Ag$_4$Br$_8$Li$_2$Pb (P$\bar{3}$m1), wavelength: 266, thickness: 1200, diameter: 40, bias: 3, gap: HSE06, bands: semilocal by a photodiode's simulation (drift-diffusion, with HSE06's gap and AMSET on r2SCAN's bands) → photodiode bandwidth 4.29 GHz, quantum efficiency at 266 nm 100 %, bandwidth-efficiency product 4.29 GHz, saturation current density 577.3 A/cm²
Be2SiO4 (I-42d) by HSEsol → theoretical band gap 8.11 eV [lab value: Be2SiO4 (R-3): band gap 8.5 eV (single crystal, 300 K, estimate from VUV reflection and luminescence excitation spectra)]
B$_4$HfMn (Cmmm) by r2SCAN+DMFT at 600 K with a fixed double counting (remark: with mostly assumed scattering) → paramagnet's electronic thermal conductivity at 600 K by DMFT 27.2 W/(m K)
Ni$_8$Pd (I4/mmm) by r2SCAN → bulk modulus 214 GPa